Calculated properties

In the lab, SrMnO3 (cubic, Pm-3m) shows an ordered moment of 2.6 μB (for Mn, 77 K). When SrMnO3 [P63/mmc] is calculated with WC, the max. atomic spin moment ms is 2.548 μB.
When Bi2AlRuO6 [R3] (superlattice with 2/2 periodicity) is calculated with PBEsol, the max. atomic spin moment ms is 0.705 μB.
When a two-dimensional crystal of CoBr2 (untwisted bilayer, Br over a subsurface Br site of the other layer) is calculated with LDA (VWN), the max. atomic spin moment ms is 2.405 μB.
When Fe4NiPtB6 [C2/m] (2 + 2 superlattice) is calculated with PBE, the max. atomic spin moment ms is 0.899 μB.
In the lab, Co2FeSi (Fm-3m) shows an ordered moment of 2.6 μB (L2_1 full Heusler, for Fe, 300 K, XMCD at L2). We ran r2SCAN on Co2FeSi [Fm-3m] and found that its max. atomic spin moment ms is 3.100 μB.